Simulation summary

compound & space group & case & expt. & theory & result \\
\hline
orthorhombic CaSnSeTe & Pmm2 & using the SrSnSeTe cell parameters & - & HSEsol & theoretical smallest direct gap 0.951 eV \\
rhombohedral AgRhS2 & R-3m & - & - & evGW@r2SCAN & theoretical smallest direct gap 1.701 eV \\
orthorhombic RbAuS & Cmcm & using the CsAuS cell parameters & - & PBEsol+D3(BJ) & theoretical smallest direct gap 2.024 eV \\
monoclinic Cs2SrMg2S4 & C2/m & - & - & WC & theoretical smallest direct gap 2.791 eV \\
wurtzite ZnO & P63mc & -2.25% biaxial strain in the (10-10) plane & unstrained ZnO (P63mc): band gap 3.2 eV (300 K) & rev-vdW-DF2 & theoretical smallest direct gap 0.731 eV \\
trigonal K3HCl2 & P-3m1 & -1.5% [11-20] uniaxial strain & - & HSE06 & theoretical smallest direct gap 5.303 eV \\
monoclinic GaAl3P2Sb2 & Cm & - & - & LDA & theoretical smallest direct gap 0.654 eV \\
trigonal Zr2N2Se & P-3m1 & - & - & vdW-DF2 & theoretical smallest direct gap 1.600 eV \\
tetragonal SbAlO2S & P4mm & - & - & LDA & theoretical smallest direct gap 2.536 eV \\
InVO4 & Cmcm & - & - & HSE06 & theoretical smallest direct gap 4.840 eV \\
tetragonal BaMg2As2 & I4/mmm & - & - & TASK & theoretical smallest direct gap 2.184 eV \\
tetragonal AlBP2 & P-4m2 & under 8 GPa & - & HSE06 & theoretical smallest direct gap 1.413 eV \\
orthorhombic yttrium oxide & Pbcn & under 10 GPa & Y2O3 (Ia-3) at ambient pressure: band gap 5.6 eV (approximate value) & MS1 & theoretical smallest direct gap 4.962 eV \\
trigonal CdHgZn2Se4 & P3m1 & under 4 GPa & - & DD-r2SCANH & theoretical smallest direct gap 1.480 eV \\
orthorhombic LiNaNb2S6 & Pmm2 & - & - & HISS & theoretical smallest direct gap 1.425 eV \\
orthorhombic Ba2SrS3 & Immm & - & - & HSE06 & theoretical smallest direct gap 3.358 eV \\
monoclinic GaSb2BP4 & Pm & - & - & HSE06 & theoretical smallest direct gap 1.498 eV; hole mass (harmonic mean over directions) 0.568 m_e \\
CsK3Te2 & P-4m2 & - & - & WC+SOC & theoretical smallest direct gap 1.818 eV \\
tetragonal Rb2SBr4 & I4/mmm & - & - & PBEsol & theoretical smallest direct gap 1.891 eV \\
rhombohedral LiCdSeI & R3m & - & - & SCAN0 & theoretical smallest direct gap 3.266 eV \\
rhombohedral boron phosphide & R-3m & - & BP (F-43m): smallest direct gap 4.25 eV (film, photo- and electroreflectance) & GW (G0W0@HSE06) & theoretical smallest direct gap 3.498 eV \\
AuAlS2 & Pccm & - & - & DD-PBE0 & theoretical smallest direct gap 2.675 eV \\
Zn3AsCl2I & Pm & on the lattice of Zn3PCl2I & - & PBEsol & theoretical smallest direct gap 1.137 eV \\
cubic Ba2SrSO6 & Fm-3m & under 3 GPa & - & HSE06 & theoretical smallest direct gap 5.651 eV \\
Cd3Zn3S4Se2 & P3m1 & - & - & HSEsol & theoretical smallest direct gap 2.091 eV \\
rhombohedral CdAlBiS & R3m & using the CdAlSbS cell parameters & - & B1WC & theoretical smallest direct gap 0.322 eV \\
tetragonal AuGaI4 & I-4 & - & - & GW (G0W0@r2SCAN) & theoretical smallest direct gap 3.432 eV \\
tetragonal SrSiN2 & I-42d & - & SrSiN2 (P21/c): optical gap 4.2 eV (roughly, at an unstated temperature) & GW (G0W0@HSE06) & theoretical smallest direct gap 5.418 eV \\
AsOCl & P4/nmm & on the lattice of SbOCl & - & RS-DDH & theoretical smallest direct gap 2.559 eV \\
NaCaLaF6 & P3 & -3% biaxial strain in the (0001) plane, other dimensions held & - & HSE06 & theoretical smallest direct gap 10.03 eV \\
magnesite (magnesium carbonate) & - & under 10 GPa & - & DD-r2SCANH & theoretical smallest direct gap 9.846 eV \\
rhombohedral BaPdH6 & R-3m & - & - & HSE06 & theoretical smallest direct gap 3.390 eV \\